Calculated properties

Lu2InGaO6 (P-3m1); mBJ; electron effective mass m* 0.39 mₑ
2H-SnS2 (P-3m1); B3LYP; calculated direct band gap 2.877 eV; vs observed: smallest direct gap 2.88 eV (optical measurement)